Simulation summary

When In5PSb4 [Cmmm] is calculated with PBEsol, the V/N is 25.7 Å^3/atom.
We ran SevenNet-l3i5 (machine-learned potential) on Mn3Co2PtNi2 [Fmm2] (remark: doubtful: it relaxed to a cell whose proportions differ from the given one's by over 8%) and found that its E_form is -0.02 eV/atom.
We ran PET-OMat-S (machine-learned potential) on Hf2MnAu9 [P4/mmm] and found that its VRH shear modulus G is 14.37 GPa, its isotropic Young's modulus in the Voigt–Reuss–Hill (VRH) scheme is 41.57 GPa, its single-crystal elastic constant C11 is 148.5 GPa, its single-crystal elastic constant C12 is 121.1 GPa, its single-crystal elastic constant C13 is 120.4 GPa and its single-crystal elastic constant C33 is 153.6 GPa.
We ran HSE06 on ordered Mg0.5Zn0.5LaSn [Immm] and found that its E_form is -0.67 eV/atom.
We ran r2SCAN on Pd5Ni7 [Cmmm] (fixed Co5Ni7 cell) and found that its DOS near EF (about ±0.4 eV) is 1.050 states/eV per atom, its DOS spin polarization near EF is -69.04 %, its VRH shear modulus G is 128.0 GPa, its isotropic Young's modulus in the Voigt–Reuss–Hill (VRH) scheme is 349.7 GPa, its max. atomic spin moment ms is 0.846 μ_B and its νH is 0.366.
We ran rev-vdW-DF2 on SnTeS4 [P2/m] ([100]–[010] shear strain: +1.5%) and found that its E(ε) − E(0) is 0.173 meV/atom and its shear component of the stress tensor is 0.163 GPa.
When C11b Cr2Al is calculated with r2SCAN, the lattice parameter along the a axis is 2.929 Å, the c lattice constant is 8.636 Å, the density is 5.870 g/cc, the ⟨dNN⟩ is 2.443 Å, the shortest Al nearest-neighbour distance is 2.616 Å and the longest center-to-vertex distance in the Al coordination polyhedron is 2.929 Å. Experimentally, it has a = 3.005, c = 8.648 Å (C11b) and a density of 5.633 g/cm³ (X-ray).
When Al3P2As [C2/m] (ordered, space group Immm) is calculated with HSE06, the DOS near EF (about ±0.4 eV) is 0.241 states/eV per atom.
We ran rVV10 on C2H16B9N [P21] and found that its direction-averaged hole mass mh (harmonic mean) is 3.235 m₀.
We ran HSE06 on UMn2Ge2 [I4/mmm] (ε_biax = +3.6% in the (001) plane) and found that its net spin moment is 2.24 μB per atom. Measurements on unstrained UMn2Ge2 (I4/mmm) find a saturation moment per atom of 1.23 μB (single crystal, pulsed-field magnetisation along the easy c axis).
When Pb5ZnSe6 [C2/m] is calculated with HSE06, the density is 7.860 g/cc, the ⟨dNN⟩ is 2.851 Å, the lattice parameter along the a axis is 7.449 Å, the unit cell dimension b is 12.71 Å, the c lattice constant is 7.466 Å and the lattice angle β of the conventional cell is 109.7 °.
We ran r2SCAN on Sr3GeO [Pnma] (+2.4% [010] uniaxial strain) and found that its longest center-to-vertex distance in the Sr coordination polyhedron is 2.628 Å and its mean transverse normal strain is -0.482 %.
When ZrVSe4 [P2/m] is calculated with rev-vdW-DF2, the net spin moment is 0.18 μB per atom.
When Ba2VMoO6 [Fm-3m] (P = 10 GPa) is calculated with PBEsol, the V/N is 11.8 Å^3/atom.
When Nb2SSeTe2 [P3m1] (P3m1 order with 27% unlike pairs) is calculated with HSE06+D3(BJ), the DOS near EF (about ±0.4 eV) is 0.584 states/eV per atom.
We ran CHGNet 0.3.0 (machine-learned potential) on MgCd2F6 [P-31m] and found that its V/N is 13.8 Å^3/atom.
We ran HSE06 on ordered Hg0.6Zn0.4Se [Cm] and found that its V/N is 26.8 Å^3/atom.
When Ca4Ni4Cd [C2/m] (on the lattice of Ca4Ni4Ga) is calculated with HSE06, the DOS near EF (about ±0.2 eV) is 0.356 states/eV per atom.
When LiBSe2 [I-42d] (ε = -1.5% along [001], all other strain components zero) is calculated with LDA, the direction-averaged hole mass mh (harmonic mean) is 0.353 m₀, the median optical excitation energy is 5.837 eV, the E(ε) − E(0) is 0.992 meV/atom and the σ (uniaxial, tension positive) is -1.065 GPa.
When Pb3O4 [Pbam] (ε_biax = -0.5% in the (001) plane) is calculated with HSE12s, the effective mass of electrons is 0.47 m₀.
We ran r2SCAN on In3Al3N5Sb [P3m1] and found that its reflectance (589 nm) is 34.87 %, its refractive index n (λ = 589 nm) is 1.426, its imaginary part of the refractive index at 589 nm is 1.695, its refractive index n (λ = 193 nm) is 1.776 and its imaginary part of the refractive index at 193 nm is 1.449.
We ran vdW-DF-cx on Hf3Pt5 [Pbam] (remark: doubtful: the average over energy may be far from the value at the Fermi level itself, and can even change the other way) and found that its DOS near EF (about ±0.4 eV) is 0.487 states/eV per atom.
When Fe3Pd8 [C2/m] is calculated with HSE06, the V/N is 14.5 Å^3/atom.
When In2SeS [P-6m2] (+1% biaxial strain in the (0001) plane) is calculated with GW (G0W0 from PBE), the calculated E_gap is 0.99 eV.
We ran r2SCAN on Li9Mg2CdO3 [P-3m1] (remark: doubtful) and found that its lattice parameter along the a axis is 5.770 Å, its c lattice constant is 7.057 Å and its ⟨dNN⟩ (Cd site, 12-fold coordination) is 2.856 Å.
We ran HSE06 on Ca3Sc2O6 [I4/mmm] (on the lattice of Sr3Sc2O6) and found that its calculated E_gap is 3.77 eV.
We ran PBEsol on RbCaCl3 [P4/mbm] and found that its E_form is -2.32 eV/atom.
When La4Al2O [I4/mmm] is calculated with HISS, the V/N is 29.0 Å^3/atom.
When RuCo2Ni2Si10 [R3m] (-3.6% biaxial strain in the (0001) plane, other dimensions held) is calculated with HSE06, the DOS near EF (about ±0.4 eV) is 0.186 states/eV per atom.
We ran LDA on Pb4Nb2O9 [P6_3/m] and found that its calculated lowest direct bandgap is 2.619 eV.
We ran HSE03 on UCu2P2O10 [C2/m] (ε_biax = +1% in the (010) plane) and found that its calculated lowest direct bandgap is 3.646 eV and its max. atomic spin moment ms is 0.785 μ_B.
We ran PET-OMat-S (machine-learned potential) on GdRhGa [Cmcm] and found that its E_form is -0.79 eV/atom.